DFT results

compound	space group	system	functional	remark	result	experiment
Al<sub>3</sub>Ir	Pmm2, No. 25	-	PBEsol	-	volume 14.3 A^3/atom	-
MoNbPt<sub>4</sub>Si<sub>6</sub>	Pm, No. 6	-	PBE	-	volume 15.2 A^3/atom	-
CoW	Pm-3m, No. 221	-	LDA	-	total magnetic moment per atom 0.00 μB per atom	-
Rb<sub>4</sub>S<sub>4</sub>V	P-43m, No. 215	-2% biaxial strain in the (110) plane	PBE	-	D(E) averaged from about 0.2 eV below to about 0.2 eV above E<sub>F</sub> 0.580 states/eV per atom; spin polarization ratio near the Fermi energy 100 %; max. atomic spin moment m<sub>s</sub> 0.955 μ_B; strain energy E<sub>s</sub> 2.268 meV atom⁻¹; average in-plane stress (σ<sub>xx</sub> + σ<sub>yy</sub>)/2 (tensile > 0) -0.531 GPa	-
AlGa<sub>3</sub>InP<sub>5</sub>	R3m, No. 160	-	GFN1-xTB (tight binding)	-	θ<sub>D</sub> from elastic constants 365.4 K	-
CuSn	P6/mmm, No. 191	+2.4% biaxial strain in the (0001) plane	PBEsol	-	strain component in the direction normal to (0001) -3.591 %	-
TeBr<sub>2</sub> (tellurium dibromide)	P4<sub>2</sub>/mnm, No. 136	-	rev-vdW-DF2	-	volume 40.6 A^3/atom	-
beta-HGaO2	Pmn21	-	r2SCAN	-	volume 7.9 A^3/atom	HGaO2 (Pnma): volume 8.19 Å³/atom (diffraction)
rock-salt TiN	Fm-3m	-	PBEsol	-	D(E) averaged from about 0.2 eV below to about 0.2 eV above E<sub>F</sub> 0.401 states/eV per atom; average Fermi velocity 7.327 10⁵ m/s; polycrystalline shear modulus in the Voigt-Reuss-Hill approximation 199.4 GPa; polycrystalline Young's modulus (Hill) 489.9 GPa; elastic stiffness coefficient c<sub>11</sub> 640.2 GPa; elastic stiffness coefficient c<sub>12</sub> 131.1 GPa	shear modulus 192 GPa (cubic), Young's modulus 350 GPa, C11 625 GPa (cubic), C12 171 GPa (cubic)
NTiW	Pmn2<sub>1</sub>, No. 31	on the lattice of ZrTiN	PBEsol	-	⟨d<sub>NN</sub>⟩ 2.134 Å; average nearest-neighbor distance at the 3-coordinate W site 2.174 Å	-
InSSeTl	P4/mmm, No. 123	+3.6% biaxial strain in the (100) plane	PW91	-	D(E) averaged from about 0.2 eV below to about 0.2 eV above E<sub>F</sub> 0.552 states/eV per atom; average Fermi velocity 6.645 10⁵ m/s; strain energy E<sub>s</sub> 14.60 meV atom⁻¹; average in-plane stress (σ<sub>xx</sub> + σ<sub>yy</sub>)/2 (tensile > 0) 2.408 GPa	-
trigonal K<sub>3</sub>NaO<sub>8</sub>Se<sub>2</sub>	-	+3% uniaxial strain along [1-100]	r2SCAN	doubtful: two programs disagree under PBEsol	hole effective mass m<sub>h</sub>* harmonically averaged over directions 4.736 m₀	-
BiNbO<sub>10</sub>Sb<sub>2</sub>	Pm, No. 6	-	PBEsol	-	mass density 5.907 g/cm³; ⟨d<sub>NN</sub>⟩ 1.951 Å; lattice constant a 6.767 Å; cell parameter along the b axis 3.829 Å; c lattice constant 7.914 Å; conventional unit cell angle β 104.7 degrees	-
AgAlO<sub>8</sub>V<sub>3</sub>	Cm, No. 8	-	PBE+U	-	max. atomic spin moment m<sub>s</sub> 1.100 μ_B	-
Nb<sub>3</sub>O<sub>8</sub>Ti	Cmmm, No. 65	-	LDA	doubtful: it includes the strain energy of another functional's geometry	formation energy -3.11 eV per atom	-
tetragonal dimanganese antimonide	P4/nmm, No. 129	+1.5% uniaxial strain along [001]	PBE	doubtful	strain energy E<sub>s</sub> 1.003 meV atom⁻¹	-